Calculated properties

formula  symmetry  case  theory  result  lab value
Cd5HgS6  Pm  In substituting for Cd (site 1 of 5), 1 in 10  r2SCAN  cell parameter a 7.256 Å; b-axis length 4.187 Å; c lattice constant 10.25 Å; ⟨dNN⟩ (dopant site, 4-fold coordination) 2.520 Å; volume change per atom 1.430 %  -
tetragonal ordered Hf0.5Zr0.5C  P4/mmm, No. 123  Ti_Zr center, 1 in 8  PBEsol  cell parameter a 3.265 Å; c lattice constant 4.619 Å; ⟨dNN⟩ (dopant site, 6-fold coordination) 2.259 Å; volume change per atom -1.302 %  -
orthorhombic Si7C3Ge4  Imm2, No. 44  Ga_Si center (site 6 of 7), 14.3% Ga  PBEsol  cell parameter a 3.350 Å; b-axis length 3.610 Å; c lattice constant 36.82 Å; ⟨dNN⟩ (dopant site, 2-fold coordination) 2.070 Å; volume change per atom 0.811 %  -
trigonal silver gallium oxide  P3m1, No. 156  -  LDA  cell parameter a 3.090 Å; c lattice constant 6.114 Å  -
Cd2V2O7  C2/m  -  PBE  cell parameter a 7.162 Å; b-axis length 9.192 Å; c lattice constant 5.056 Å; ρ_calc 4.506 g/cm^3; average nearest-neighbor distance 1.819 Å; β angle of the conventional unit cell 103.7 deg  a = 7.079, c = 4.976 Å (powder X-ray diffraction, on the paper's own axes)
trigonal Sn3Ge2Si  P3m1, No. 156  -  PBE  cell parameter a 4.353 Å; c lattice constant 10.66 Å  -
Hf2NP  R-3m  C substituting for N, 14.3% C  PBE  cell parameter a 3.408 Å; c lattice constant 17.62 Å; ⟨dNN⟩ (dopant site, 6-fold coordination) 2.299 Å; volume change per atom 0.447 %  -
tetragonal Li2AuNiO4  I-4m2, No. 119  -  PBE  cell parameter a 4.315 Å; c lattice constant 8.469 Å; ρ_calc 7.025 g/cm^3; average nearest-neighbor distance 2.026 Å; closest atom–atom distance 1.898 Å  -
monoclinic InSb3Te6  Pm, No. 6  -  PBE+D3(BJ)  cell parameter a 7.342 Å; b-axis length 4.289 Å; c lattice constant 10.15 Å; ρ_calc 6.641 g/cm^3; average nearest-neighbor distance 2.997 Å; β angle of the conventional unit cell 102.9 deg  -
tetragonal PbSn4Se5  I4/mmm, No. 139  -  PBE  cell parameter a 4.305 Å; c lattice constant 30.46 Å  -
IrCS4  P21/c  -  PBEsol  cell parameter a 6.939 Å; b-axis length 5.672 Å; c lattice constant 5.708 Å; ρ_calc 5.234 g/cm^3; average nearest-neighbor distance 1.893 Å; β angle of the conventional unit cell 110.1 deg  -
rhombohedral CrAsBr  R3m, No. 160  Si_As center (site 2 of 2), 25% Si  PBEsol  cell parameter a 7.073 Å; c lattice constant 17.08 Å; ⟨dNN⟩ (dopant site, 3-fold coordination) 2.408 Å; volume change per atom -0.333 %  -
WMoTe4  -  sheet  PBE  cell parameter a 3.496 Å; b-axis length 6.338 Å; average nearest-neighbor distance 2.762 Å; thickness t measured between outermost atomic centres 4.189 Å; mean Te–neighbor distance (3 nearest neighbors) 2.785 Å  -
titanium aluminum carbide 312 MAX phase  -  -  PBE  cell parameter a 3.079 Å; c lattice constant 18.66 Å  a = 3.078, c = 18.579 Å (312 MAX phase, polycrystal, XRD Rietveld refinement)
rhombohedral Mg3Ni3As4  R3m, No. 160  -  PBEsol  cell parameter a 7.992 Å; c lattice constant 9.792 Å  -
orthorhombic Pb2HfTiO6  Pmm2, No. 25  F_O center (site 5 of 5), 8.33% F  PBEsol  cell parameter a 4.060 Å; b-axis length 7.999 Å; c lattice constant 4.159 Å; mean shortest interatomic distance from the doping site 2.075 Å; volume change per atom 0.526 %  -
tetragonal YVSi2S2  P4mm, No. 99  -  PBEsol  cell parameter a 3.495 Å; c lattice constant 7.958 Å; ρ_calc 4.444 g/cm^3; average nearest-neighbor distance 2.548 Å; mean Y–neighbor distance (9 nearest neighbors) 2.838 Å  -
triclinic ordered Ga0.25Al0.75As  P1, No. 1  Mg_Ga center, 1 in 4  PBEsol  cell parameter a 4.026 Å; b-axis length 6.962 Å; c lattice constant 6.984 Å; ⟨dNN⟩ (dopant site, 4-fold coordination) 2.566 Å; volume change per atom 0.950 %  -
monoclinic aluminum tantalate  P2/c, No. 13  -  PBE  cell parameter a 4.562 Å; b-axis length 5.516 Å; c lattice constant 4.930 Å; ρ_calc 7.280 g/cm^3; average nearest-neighbor distance 1.917 Å; β angle of the conventional unit cell 91.16 deg  AlTaO4 (alumotantite, Pbcn): density 7.47 g/cm³
PtCo2Si6  Immm  -  PBEsol  cell parameter a 3.813 Å; b-axis length 5.594 Å; c lattice constant 11.43 Å; ρ_calc 6.561 g/cm^3; average nearest-neighbor distance 2.324 Å; closest atom–atom distance 2.298 Å  -
rhombohedral Ag2Cu2Al  R3m, No. 160  Si_Al center, 25% Si  PBEsol  cell parameter a 2.773 Å; c lattice constant 32.15 Å; ⟨dNN⟩ (dopant site, 12-fold coordination) 2.711 Å; volume change per atom -0.574 %  -
trigonal NiCuAl3  P3m1, No. 156  -  PBE  cell parameter a 4.104 Å; c lattice constant 4.932 Å  -
hexagonal lithium niobite  P6_3/mmc, No. 194  Ti_Nb center, under +1% of biaxial strain in the (0001) plane, 1 in 8  PBE  cell parameter a 2.948 Å; c lattice constant 10.42 Å; ⟨dNN⟩ (dopant site, 6-fold coordination) 2.118 Å; volume change per atom -0.624 %  -
rhombohedral rubidium chloride  R-3m, No. 166  Ba_Rb center, under +1% of biaxial strain in the (111) plane, 12.5% Ba  PBE  cell parameter a 5.713 Å  -